Simulation summary

formula & space group & method & calculated band gap E$_{g}$ [eV] & observed \\
\hline
cubic Al$_{2}$ScLi & Fm$\bar{3}$m & r²SCAN & 0.00 & - \\
monoclinic ordered Ba$_{0.5}$Ca$_{0.5}$O$_{2}$ & C2/m & HSE & 4.10 & - \\
rhombohedral TiHf$_{2}$C$_{2}$F$_{2}$ & R$\bar{3}$m & r2SCAN+rVV10 & 0.00 & - \\
LiMnAs & P4/nmm & HSE & 1.37 & - \\
trigonal GeSiHI & P3m1 & G0W0 with spin-orbit coupling & 1.89 & - \\
Hg2SO4 & C2 & HSE & 3.26 & - \\
monoclinic PClO$_{3}$ & P2$_{1}$ & r2SCAN+rVV10 & 3.45 & - \\
CaAl2Te4 & I-4 & r²SCAN & 2.66 & - \\
orthorhombic KRbTeSe$_{2}$ & Cmc2$_{1}$ & GW (G0W0 from r2SCAN) & 1.72 & - \\
orthorhombic AuCs$_{3}$Ge$_{4}$ & Pmmn & HSE & 1.34 & - \\
tetragonal In$_{2}$SrBa$_{2}$O$_{6}$ & I4/mmm & r2SCAN+rVV10 & 1.43 & - \\
K2LiGaF6 & Fm-3m & HSE & 9.03 & - \\
hexagonal SnZnLa & P6$_{3}$mc & r²SCAN & 0.00 & - \\
YPO4 & I41/a & r²SCAN & 6.07 & YPO4 (I41/amd): optical gap = 8.55 eV (powder, 7 K, exciton peak in VUV luminescence excitation spectrum) \\
CsBeNbO4 & F-43m & HSE & 5.95 & - \\
AlB2-type ScB$_{2}$ & - & r²SCAN & 0.00 & band gap = 0 eV (a metal, no gap) \\